First-principles data

## NaHfS$_2$ [R-3m, No. 166]
PET-MAD-S 1.6 (machine-learned potential) results
remark: without LO-TO splitting
highest phonon wavenumber at q = 0 (without LO–TO splitting): 319 1/cm

## Li$_2$TeIBr$_5$ [Cm, No. 8], +2% uniaxial strain along [100], other dimensions held
rVV10 results
remark: without LO-TO splitting
highest phonon wavenumber at q = 0 (without LO–TO splitting): 258 1/cm

## ordered Zr$_{0.5}$Ti$_{0.5}$S$_3$ [Pm, No. 6], +3.6% shear strain between [010] and [001]
HSE06+D3(BJ) results
remark: without LO-TO splitting
highest phonon wavenumber at q = 0 (without LO–TO splitting): 592 1/cm

## Ga$_2$AlSb$_3$ [P3m1, No. 156]
MACE-MPA-0 (machine-learned potential) results
remark: without LO-TO splitting
highest phonon wavenumber at q = 0 (without LO–TO splitting): 286 1/cm

## Pb$_2$Sn$_2$HgS$_5$ [Cm, No. 8]
PET-MAD-S 1.6 (machine-learned potential) results
remark: without LO-TO splitting
highest phonon wavenumber at q = 0 (without LO–TO splitting): 332 1/cm

## orthorhombic copper metagermanate [Pmma, No. 51], -1.5% uniaxial strain along [010]
rVV10 results
remark: not the ground state; without LO-TO splitting
highest phonon wavenumber at q = 0 (without LO–TO splitting): 786 1/cm
experimental value: unstrained CuGeO3 (orthorhombic, Pmma): highest zone-centre phonon 880 cm⁻¹ (powder, 300 K, FT-Raman spectroscopy)

## Ti$_4$ZnCoN$_2$ [Amm2, No. 38], -2.4% biaxial strain in the (010) plane
r2SCAN results
remark: without LO-TO splitting
highest phonon wavenumber at q = 0 (without LO–TO splitting): 672 1/cm

## Li$_2$ScGaS$_4$ [I-4, No. 82]
PBEsol results
remark: without LO-TO splitting
highest phonon wavenumber at q = 0 (without LO–TO splitting): 363 1/cm

## CsInI2 [R-3m]
PET-MAD-S 1.6 (machine-learned potential) results
remark: without LO-TO splitting
highest phonon wavenumber at q = 0 (without LO–TO splitting): 70 1/cm

## ordered Ge$_{0.875}$Si$_{0.125}$ [Cm, No. 8]
GFN1-xTB (tight binding) results
remark: without LO-TO splitting
highest phonon wavenumber at q = 0 (without LO–TO splitting): 310 1/cm

## Ga$_3$P$_2$As [P-4m2, No. 115]
PBEsol results
remark: without LO-TO splitting
highest phonon wavenumber at q = 0 (without LO–TO splitting): 372 1/cm

## CdZnSSe [R3m, No. 160]
PBEsol results
remark: without LO-TO splitting
highest phonon wavenumber at q = 0 (without LO–TO splitting): 300 1/cm